Calculated properties

PtIrFeCr (Pmm2, No. 25), 1 + 1 superlattice / r2SCAN (remark: not the ground state) / average distance between Pt and its 12 nearest neighbours 2.735 Å
PdTe2 (P-3m1) / LDA / average DOS within approximately ±0.4 eV of the Fermi level 0.480 states/eV per atom
MoSnO₄ (I4₁md, No. 109) / HSE06 / magnetic moment 0.33 μ_B/atom
MoV₂Ti (Immm, No. 71) / r2SCAN / lattice constant a 3.090 Å / lattice constant b 4.404 Å / lattice parameter c 8.664 Å / theoretical density 6.919 g/cm3 / average nearest-neighbor distance ⟨dNN⟩ 2.591 Å / average distance between Ti and its 14 nearest neighbours 2.858 Å
HfV3 (P4/nmm) / r2SCAN+D3(BJ) / mean atomic volume 15.2 A^3/atom
ordered PdAl₀.₅Ga₀.₅ (P4/mmm, No. 123), 1 + 1 superlattice / PBEsol / incompressibility 164 GPa
Cr₂V (Fd3̄m, No. 227) / HSE06 (remark: doubtful: it includes the strain energy of another functional's geometry) / E_form 0.80 eV atom⁻¹
Mn₂SSe₂, sheet, two layers, parallel, Se over Se / HSE12s / magnetic moment 1.60 μ_B/atom
ordered Hg₀.₅Cd₀.₅Se (I4̄2d, No. 122) / PET-OMat-S+D3(BJ) (machine-learned potential) / E_form -0.35 eV atom⁻¹
BiGaInCoLa (Pmmm, No. 47), 1 + 1 superlattice / r2SCAN / E_form -0.40 eV atom⁻¹
TiB (Pnma) / r2SCAN / mean atomic volume 10.6 A^3/atom; vs observed: volume 10.67 Å³/atom (diffraction)
AgPtCu2 (P2/m), 3 + 3 superlattice / r2SCAN / E_form -0.01 eV atom⁻¹
BSe, sheet, two layers, turned 180°, Se over B / LDA / computed electronic band gap 2.01 eV
SnIn (P4/mmm, No. 123), 1 + 1 superlattice / HSE12s / average DOS within approximately ±0.4 eV of the Fermi level 0.440 states/eV per atom
NpO₂F₂, sheet, two layers, parallel, O over O / LDA+U (remark: doubtful) / work function φ 7.75 eV
Ni₃CoMo (Cm, No. 8) / MACE-MPA-0 (machine-learned potential) / θD^el 480.0 K
MnB (I4₁/amd, No. 141) / PBEsol+DMFT / largest screened d-shell local moment in the paramagnetic phase 1.099 Bohr magnetons / max. instantaneous d moment 2.149 Bohr magnetons / quasiparticle mass renormalization 2.586
LaFI₂, sheet / HSE06+D3 / computed minimum vertical band gap 3.837 eV
GaCdNiCo₂CuFe₂ (Pmm2, No. 25), 3 + 3 superlattice / PBEsol / theoretical density 9.158 g/cm3 / average nearest-neighbor distance ⟨dNN⟩ 2.497 Å / lattice constant a 3.796 Å / lattice constant b 3.799 Å / lattice parameter c 20.14 Å / average distance between Ga and its 12 nearest neighbours 2.544 Å
Heusler MnCo₂Si / PBEsol / average DOS within approximately ±0.4 eV of the Fermi level 0.386 states/eV per atom / DOS spin polarization near EF 58.91 % / highest spin moment of any atom 2.935 Bohr magnetons; vs observed: ordered moment 3.57 μB (Heusler, for Mn)
W2IrPt (P2/m), 4 + 4 superlattice / r2SCAN-L (remark: doubtful: it includes the strain energy of another functional's geometry) / E_form -0.23 eV atom⁻¹
HgSnSe₂, sheet, two layers, turned 180°, Se over Sn / HISS (remark: doubtful) / ionization potential (IP) 4.36 eV
YNiPtB2C (Cmme), 1 + 1 superlattice / PBEsol / E_form -0.61 eV atom⁻¹
SnPb₃S₂Te₂ (Cm, No. 8) / r2SCAN (remark: doubtful) / hole effective mass mh* harmonically averaged over directions 0.206 m0
NbCo2 (Fd-3m) / HSE06 / average DOS within approximately ±0.4 eV of the Fermi level 0.840 states/eV per atom
Cd₄Mg₂S₄TeSe (Cm, No. 8) / PBEsol / hole effective mass mh* harmonically averaged over directions 0.268 m0
InSb2Te4, sheet, two layers, parallel, Te over Te / LDA / work function φ 4.63 eV
CuLiRu₂Sc₄ (P4/nmm, No. 129), 2 + 2 superlattice / HSE06 / average DOS within approximately ±0.4 eV of the Fermi level 0.497 states/eV per atom
ZnAuPt₂Sr₂Ba₂ (P6̄m2, No. 187), 2 + 2 superlattice / BLYP (remark: doubtful: it includes the strain energy of another functional's geometry) / E_form -0.74 eV atom⁻¹
In₂Al₂CoFe₃ (P4mm, No. 99), 2 + 2 superlattice / TM (remark: doubtful: it includes the strain energy of another functional's geometry) / E_form -0.07 eV atom⁻¹
SnPb₃Te₄ (C2/m, No. 12) / LAK (remark: doubtful: it includes the strain energy of another functional's geometry) / E_form -0.38 eV atom⁻¹
NbHfCS (P6̄m2, No. 187) / PBEsol / average DOS within approximately ±0.4 eV of the Fermi level 0.337 states/eV per atom